- CuAuF4 (space group C2/m, No. 12): rVV10 (remark: doubtful: two programs disagree under rVV10) calculated band gap Eg 0.20 eV
- CdTa2O6 (space group C2/m, No. 12): RS-DDH calculated band gap Eg 6.09 eV
- Mg2Cd4SeTe5 (space group P3m1, No. 156): r2SCANh calculated band gap Eg 1.60 eV
- NaAg2BiBr6 (space group R3, No. 146): DD-r2SCANH calculated band gap Eg 4.32 eV
- A-type La2O3, +2% strain along [1-100], no Poisson relaxation: mTASK calculated band gap Eg 5.50 eV; vs measured: unstrained La2O3 (P-3m1): band gap = 5.5 eV
- Zr3NbC4 (space group Cmmm, No. 65): HSE06 calculated band gap Eg 0.00 eV
- Mg2HgZn5Se8 (space group P3m1, No. 156), +1.5% [11-20] uniaxial strain: DD-RSH-CAM calculated band gap Eg 2.00 eV
- LaLiSTe (space group R-3m), +0.75% biaxial strain in the (10-10) plane: HSE06 calculated band gap Eg 2.87 eV
- Ag4Br3I (space group Pm-3m): HSE06 calculated band gap Eg 1.78 eV; vs measured: AgBr0.75I0.25 (alloy, Fm-3m): band gap = 2.45 eV (4.2 K, analysis of the indirect optical absorption edge)
- 3R-AgGaO2, +4.5% shear deformation between [1-100] and [11-20]: evGW@r2SCAN calculated band gap Eg 2.29 eV; vs measured: unstrained AgGaO2 (R-3m): optical gap = 2.38 eV (optical onset)
- KLaSSe (space group R3m, No. 160): HSE06 calculated band gap Eg 3.22 eV
- Ba2GaSbO6 (space group Fm-3m, No. 225): HSE06 calculated band gap Eg 2.17 eV
- Sc3MgO (space group Pm-3m, No. 221): r2SCAN+rVV10 calculated band gap Eg 0.00 eV
- InGa3P3Sb (space group P3m1, No. 156), biaxially strained by -1.6% in the (11-20) plane: r²SCAN calculated band gap Eg 0.00 eV
- InSnBi (space group F-43m, No. 216), lattice parameters set to AgSnBi values: sX-LDA calculated band gap Eg 0.00 eV
- Hf2V3Ni (space group R-3m, No. 166), lattice parameters set to Ta2V3Ni values: WC calculated band gap Eg 0.00 eV
- Ta3W2Cu (space group P4/mmm, No. 123): HSEsol calculated band gap Eg 0.00 eV
- In2Al5As4P3 (space group R3m, No. 160), biaxially strained by +0.5% in the (0001) plane: PBE0+SOC calculated band gap Eg 2.18 eV
- CsScSe2 (space group R-3m, No. 166), lattice parameters set to CsScS2 values: evGW0@r2SCAN calculated band gap Eg 2.55 eV
- K3VO4 (space group I-42m, No. 121), biaxially strained by +2% in the (001) plane: HSE06 calculated band gap Eg 5.17 eV
- K2LiScI2Br4 (space group I4/m, No. 87), biaxially strained by -0.75% in the (110) plane: DD-r2SCANH calculated band gap Eg 5.41 eV
- HfNb2Ni6Ga3 (space group Immm, No. 71): r²SCAN calculated band gap Eg 0.00 eV
- AuCu3-type LaSn3: HISS calculated band gap Eg 0.00 eV; vs measured: band gap = 0 eV (a metal, no gap)
- SiSe2 (space group Ibam, No. 72), pressure: 2 GPa: HSE06+D3 calculated band gap Eg 2.43 eV; vs measured: SiSe2 (phase not stated) at ambient pressure: band gap = 2.4 eV